[DFT-PBEsol] Ag2InAlSSe3 in P1, triclinic: volume per atom = 24.7 Å3/atom
[DFT-PBEsol] Cu2NiSn in R3m, rhombohedral, under an applied pressure of 10 GPa: volume per atom = 12.6 Å3/atom [measured: Cu2NiSn (Fm-3m) at ambient pressure: volume = 13.26 Å³/atom (diffraction)]
[PET-OMAD-S (machine-learned potential)] Ta2WN3 in P3, trigonal, under biaxial strain of -1.5% in the (0001) plane: volume per atom = 10.8 Å3/atom
[MACE-MPA-0 (machine-learned potential)] MnFe8Pt2Pd in Amm2, orthorhombic (remark: not the ground state): volume per atom = 13.1 Å3/atom
[PET-OMat-S (machine-learned potential)] Mg2PbHg4Se7 in R3m, rhombohedral: volume per atom = 30.9 Å3/atom
[DFT-HSE06] Ba3CaTe4 in P4/mmm, tetragonal: volume per atom = 41.1 Å3/atom
[DFT-r2SCAN] ScMn3S4 in R-3m, rhombohedral: volume per atom = 17.4 Å3/atom
[DFT-r2SCAN] InCuSc2O4 in P-6m2, hexagonal: volume per atom = 13.6 Å3/atom